Calculated properties

- ordered Sn$_{0.2}$Ge$_{0.8}$Te (Cm, no. 8): PBEsol average volume per atom 27.0 Å³/atom
- NiGa$_2$S$_4$ (P$\bar{3}$m1, no. 164): rev-vdW-DF2 average volume per atom 19.4 Å³/atom
- GeHfSiN4 (Pm): PBEsol average volume per atom 13.1 Å³/atom
- SrCa$_3$Zn$_2$N$_4$ (Amm2, no. 38): PBEsol average volume per atom 16.5 Å³/atom
- orthorhombic tridymite (SiO2) (C2221): PBE+D3(BJ) average volume per atom 13.3 Å³/atom [expt.: volume 15.08 Å³/atom (diffraction)]
- tetragonal ZrOS: PBE average volume per atom 13.9 Å³/atom [expt.: ZrOS (P213): volume 15.40 Å³/atom (diffraction)]
- BeGeAs$_2$ (R3m, no. 160): PBE average volume per atom 20.4 Å³/atom
- ordered ZnTe$_{0.5}$Se$_{0.5}$ (Cm, no. 8): r2SCAN average volume per atom 25.5 Å³/atom
- GeSb2Te4 (R3m): LDA average volume per atom 29.8 Å³/atom
- SnGeSb$_4$Se$_8$ (Cm, no. 8): PET-OMat-S+D3(BJ) (machine-learned potential) average volume per atom 26.2 Å³/atom
- La$_2$AuAgAl$_6$ (P4mm, no. 99): PET-OMat-S (machine-learned potential) average volume per atom 21.2 Å³/atom
- ordered AlAs$_{0.5}$P$_{0.5}$ (P$\bar{4}$m2, no. 115): PBEsol average volume per atom 21.6 Å³/atom
- Al$_5$InP$_6$ (Cm, no. 8): MACE-MPA-0+D3(BJ) (machine-learned potential) average volume per atom 21.1 Å³/atom
- PtPd$_2$NiSi$_3$Ge (Pm, no. 6): PBEsol average volume per atom 14.3 Å³/atom
- YSc5N6 (Cmmm): r2SCAN average volume per atom 12.1 Å³/atom
- VMoCo$_4$ (C2/m, no. 12): revPBE average volume per atom 12.1 Å³/atom